Computed values

RuCo2NiSi8 in Cmmm, P = 5 GPa by PBEsol => lattice parameter along the a axis 7.534 Å, lattice parameter b 10.89 Å, unit-cell edge length c 3.753 Å, D_calc 5.419 g/cm³, mean NN distance 2.292 Å, min. Si–1NN distance 2.261 Å
CsTlH2 in R-3m by PBE+SOC => average DOS within approximately ±0.2 eV of the Fermi level 0.181 states/eV per atom, avg. Fermi velocity v_F 6.096 10⁵ m/s
MgZnGa in I-4m2 by PET-MAD-S 1.6 (machine-learned potential) => V/N 21.0 Å3/atom
CaZrTa2O8 in C2, -1.5% biaxial strain in the (100) plane by PBEsol => maximum first-shell bond length around zirconium 2.355 Å, strain along the (100) plane normal 1.015 %
Pd2Ni2GeSi3 in Pm by PBEsol => θ_D from elastic constants 422.9 K
ZnAl2SiO6 in P4/mmm by PBEsol => average DOS within approximately ±0.2 eV of the Fermi level 0.144 states/eV per atom
VHfCN in I-4m2 by rev-vdW-DF2 (remark: doubtful: it includes the strain energy of another functional's geometry) => enthalpy of formation -1.15 eV/atom
SnGeSiO6 in P2 by r²SCAN+rVV10 (remark: doubtful) => directional harmonic mean hole mass ⟨1/m_h*⟩⁻¹ 2.770 mₑ
CdHgZn2Se4 in P3m1 by RPBE => V/N 28.5 Å3/atom
cristobalite-type GeO2 in P4_12_12 by LDA => directional harmonic mean hole mass ⟨1/m_h*⟩⁻¹ 2.652 mₑ
Fe2PbGeI2, two-dimensional crystal, at the lattice parameters of Al2PbGeI2 by PBE => magnetic moment per atom 0.84 μ_B/atom
MgSc6HfO12 in C2, -1.5% isotropic strain within the (001) plane by SevenNet-l3i5 (machine-learned potential) => strain-induced change in total energy 3.236 meV/atom, average in-plane normal stress (+ tensile, − compressive) -2.333 GPa
wurtzite MgO in P63mc, +2% biaxial strain in the (10-10) plane, other dimensions held by HSE06@PBE => computed minimum direct band gap 4.796 eV; vs expt.: unstrained MgO (Fm-3m): band gap 8.0 eV (probably optical gap)
MoSeTe in P6_3mc by PBE+D3(BJ) => elastic stiffness constant C13 15.60 GPa, elastic stiffness constant C33 72.17 GPa, elastic stiffness constant C44 27.35 GPa, Hill-averaged Poisson ratio 0.191
cubic NaTaO3 by CHGNet 0.3.0 (machine-learned potential) => V/N 12.6 Å3/atom; vs expt.: volume 12.15 Å³/atom (diffraction)
In6TeS2Se3, two-dimensional crystal, under an in-plane biaxial strain of +2.4% by LAK (remark: doubtful) => ionization energy 6.05 eV
NbW in Cmmm, at the lattice parameters of VW by PBE => lowest zone-center optical phonon frequency (negative if imaginary) 196.6 cm⁻¹
TiAg in P-6m2 by PBE => D_calc 7.474 g/cm³, mean NN distance 2.856 Å, lattice parameter along the a axis 2.856 Å, unit-cell edge length c 4.899 Å, average of the 12 shortest interatomic distances from the Ag site 2.904 Å
K3SbTe4 in R3c by HSE06@PBE => computed band-gap energy 1.05 eV
TiNiSi4 in R-3m, under uniaxial strain of +1% in the [11-20] direction by LDA => average DOS within approximately ±0.2 eV of the Fermi level 0.338 states/eV per atom, strain-induced change in total energy 0.739 meV/atom, uniaxial stress (tension positive) 1.604 GPa
SiGe in Pm by PET-MAD-S 1.6 (machine-learned potential) => V/N 21.4 Å3/atom
Li2TaNbO6 in R3, +1.5% isotropic strain within the (0001) plane by SevenNet-l3i5 (machine-learned potential) => V/N 11.9 Å3/atom
NaBiF2Br2 in P4mm by PBE => V/N 20.2 Å3/atom
rock-salt ZrN in Fm-3m by rSCAN => average DOS within approximately ±0.2 eV of the Fermi level 0.317 states/eV per atom, avg. Fermi velocity v_F 10.65 10⁵ m/s
LuPtBi in P4_2/mmc by PBE (remark: doubtful: it includes the strain energy of another functional's geometry) => total-energy difference E − E(ordered F-43m) 273.0 meV/atom
EuVSe4 in I4_1/amd by r2SCAN => computed band-gap energy 0.00 eV
Cu2ScGaO4 in Imm2 by SCAN (remark: doubtful: it includes the strain energy of another functional's geometry) => enthalpy of formation -2.06 eV/atom
ZrReS2Te2 in P-6m2, P = 0.5 GPa by rev-vdW-DF2 => average DOS within approximately ±0.2 eV of the Fermi level 0.955 states/eV per atom
fluorite-type Al2Cu by PBEsol => lowest zone-center optical phonon frequency (negative if imaginary) 267.7 cm⁻¹
Ag3AsO3 in R3c, -2% isotropic strain within the (0001) plane by SevenNet-0 (machine-learned potential) => V/N 14.2 Å3/atom
Si3Sn in P-4m2, +1.6% biaxial strain in the (001) plane by LDA => lowest zone-center optical phonon frequency (negative if imaginary) 93.29 cm⁻¹
ZnHgI4 in P-4m2, -0.8% uniaxial strain along [100] by LDA => strain-induced change in total energy 0.238 meV/atom, uniaxial stress (tension positive) -0.272 GPa